DFT results

Within DFT-HSE06, Nb2Ti3Cu4 in #164 (on the lattice of Nb2Ti3Mo4) is found to have a computed electronic band gap of 0.00 eV. Mg2Ta2O7 in C2/m (-1.5% uniaxial strain along [100]) was studied in GAM, where its computed electronic band gap equals 4.08 eV. Within PBEsol+DMFT, Zr4Co3NiSi4 in #121 is found to have a computed electronic band gap of 0.00 eV. Within DFT-HSE06, Cd7S3Te4 in #160 is found to have a computed electronic band gap of 0.88 eV. InAl5P3Sb3 in #156 (-0.8% biaxial strain in the (0001) plane) was studied in DFT-HSE06, where its computed electronic band gap equals 0.29 eV. La2CdS4 in #227 was studied in DFT-PBEsol, where its computed electronic band gap equals 1.01 eV. As measured, La2CdS4 (alloy, I-43d) has a band gap of 2.6 eV (300 K, optical). Ba3Ta2CrO9 in #164 (+2% uniaxial strain along [0001]) was studied in r2SCAN+rVV10, where its computed electronic band gap equals 0.00 eV. Hf2VS2Se4 in #164 (+1.6% uniaxial strain along [0001], other dimensions held) was studied in HSE06+D3(BJ) (remark: doubtful), where its computed electronic band gap equals 0.50 eV. Within PBE0-1/3, Sn2H2Cl4 in #14 is found to have a computed electronic band gap of 5.78 eV. Within r2SCAN+D3(BJ), C7H6ClNO2 in #2 is found to have a computed electronic band gap of 3.82 eV. Within DFT-r2SCAN, HfNb2MoC4 in #12 (-0.75% uniaxial strain along [001]) is found to have a computed electronic band gap of 0.00 eV. CsIF2 in #194 was studied in SOGGA11-X, where its computed electronic band gap equals 5.77 eV. Within DFT-PBEsol, BaPb3 in #221 is found to have a computed electronic band gap of 0.00 eV. When BaPb3 (R-3m) is measured, the band gap is 0 eV (a metal, no gap). Within DFT-HSE06, La3Li3Sb4 in #220 is found to have a computed electronic band gap of 0.59 eV. Within LDA (VWN), ScTe in #194 (-1% biaxial strain in the (0001) plane) is found to have a computed electronic band gap of 0.00 eV. SbAlBr6 in #12 was studied in DD-r2SCANH, where its computed electronic band gap equals 4.88 eV. Within HSE12s, hexagonal WC in #187 (+3% uniaxial strain along [11-20]) is found to have a computed electronic band gap of 0.00 eV. In experiments on unstrained WC (P-6m2), the band gap is 0 eV (a metal, no gap). Within DFT-r2SCAN, Y2Ni3MnGe4 in P-4m2 (-1.6% biaxial strain in the (001) plane) is found to have a computed electronic band gap of 0.00 eV. Rb3KSr2Pb2 in #6 was studied in DFT-PBEsol, where its computed electronic band gap equals 0.00 eV. α-Bi2SeO5 was studied in r2SCAN+rVV10, where its computed electronic band gap equals 3.36 eV. Within HSE06+D3, 4H-SnS2 (+1% uniaxial strain along [11-20]) is found to have a computed electronic band gap of 2.25 eV. In experiments on unstrained SnS2 (4-layer polytype, P63mc), the band gap is 2.22 eV (optical absorption). Within optPBE-vdW, ScHfBi in #139 is found to have a computed electronic band gap of 0.00 eV. Al2O in #141 (on the lattice of Sc2O) was studied in DFT-HSE06, where its computed electronic band gap equals 0.00 eV. C18H14O2Se2 in #2 was studied in HSE06+D3, where its computed electronic band gap equals 1.38 eV.